ordered Ba0.5Sr0.5PdGaSn2 [Amm2, No. 38]; DFT-PBEsol; bulk modulus B0 65 GPa
TiV2C2 [Immm, No. 71]; DFT-HSE06; bulk modulus B0 225 GPa
In2CO [P-4m2, No. 115]; PET-OMat-S (machine-learned potential); bulk modulus B0 96 GPa
Pb3CdTe4 [C2/m, No. 12]; GFN1-xTB (tight binding); bulk modulus B0 73 GPa
BeAg2I3Br [Cm, No. 8]; DFT-PBEsol; bulk modulus B0 18 GPa
MoNbNi [Ima2, No. 46]; DFT-PBEsol; bulk modulus B0 240 GPa
Al2O3 [R-3]; PET-OMAD-S (machine-learned potential); bulk modulus B0 194 GPa; vs lab value: Al2O3 (R-3c): bulk modulus = 253.5 GPa (295 K, Voigt-Reuss-Hill average of measured elastic constants)
KLiZrF6 [P312, No. 149]; DFT-HSE06; bulk modulus B0 25 GPa
Ag2ZnGeS2Te2 [Fmm2, No. 42]; PET-OMAD-S (machine-learned potential); bulk modulus B0 55 GPa
BaSrSb2O4Cl2 [Amm2]; MACE-MPA-0 (machine-learned potential); bulk modulus B0 41 GPa
CsKLiSb [R3m, No. 160]; DFT-PBEsol; bulk modulus B0 8 GPa
Zr2Ir2BiSb [P-4m2, No. 115]; PET-OMAD-S (machine-learned potential); bulk modulus B0 140 GPa
ordered Cd0.5Hg0.5Se0.5S0.25Te0.25 [Pm, No. 6]; DFT (LDA); bulk modulus B0 54 GPa
Na2ZnGeCl6 [R3, No. 146]; PET-OMAD-S (machine-learned potential); bulk modulus B0 14 GPa
Mg2CdAu3Zn2 [Immm, No. 71]; DFT-PBEsol; bulk modulus B0 91 GPa
AgCuTlInS4 [I-4]; DFT-PBEsol; bulk modulus B0 66 GPa